Relaxed structures from a DFT study of BAs (F-43m) with Ge on 3.12% of the As sites (1.1×10²¹ cm⁻³); periodic array of neutral dopants, at the undoped r2SCAN lattice

They can include metastable forms, forms that only their symmetry keeps from distorting, and reference structures, such as a clean host or a free molecule. Many lattices were held, and may come from another functional.

A doped cell (31 As, 32 B and 1 Ge atoms), relaxed in r2SCAN on the undoped crystal's lattice:
64
Lattice="9.5689 0 0 0 9.5689 0 0 0 9.5689" pbc="T T T"
B 4.781 0.006 0.001
B 9.567 0.003 0.007
B 2.393 2.39 0.002
B 7.176 2.393 0.008
B 4.784 4.785 0.004
B 9.563 4.788 0.001
B 2.389 7.18 0.005
B 7.179 7.177 0.002
As 1.191 1.206 1.203
As 5.982 1.189 1.203
As 3.587 3.589 1.201
As 8.38 3.587 1.203
As 1.193 5.982 1.201
As 5.981 5.982 1.201
As 3.587 8.377 1.201
As 8.363 8.379 1.203
B 2.387 0.003 2.397
B 7.172 -0.001 2.393
B 0.001 2.397 2.393
B 4.787 2.393 2.397
B 2.393 4.788 2.399
B 7.176 4.782 2.397
B 4.781 7.177 2.399
B 9.567 7.183 2.397
As 3.587 1.198 3.592
Ge 8.371 1.198 3.592
As 1.191 3.587 3.583
As 5.983 3.587 3.6
As 3.587 5.983 3.592
As 8.371 5.983 3.592
As 1.191 8.378 3.6
As 5.982 8.378 3.583
B 4.787 0.003 4.787
B 2.387 2.394 4.787
B 7.172 2.397 4.79
B 4.781 4.789 4.784
B 9.566 4.782 4.787
B 2.393 7.177 4.784
B 7.176 7.183 4.787
B 0.002 9.568 4.791
As 1.191 1.19 5.98
As 5.982 1.207 5.98
As 3.587 3.589 5.982
As 8.363 3.587 5.98
As 1.193 5.983 5.982
As 5.98 5.982 5.982
As 3.587 8.377 5.982
As 8.379 8.378 5.98
B 2.393 0.006 7.182
B 7.176 0.003 7.176
B 4.781 2.391 7.182
B 9.566 2.393 7.176
B 2.389 4.785 7.179
B 7.179 4.789 7.182
B 4.784 7.18 7.179
B 9.563 7.177 7.182
As 3.587 1.198 8.376
As 8.371 1.198 8.376
As 1.193 3.588 8.376
As 5.981 3.589 8.376
As 3.587 5.983 8.376
As 8.371 5.983 8.376
As 1.193 8.377 8.375
As 5.981 8.377 8.376
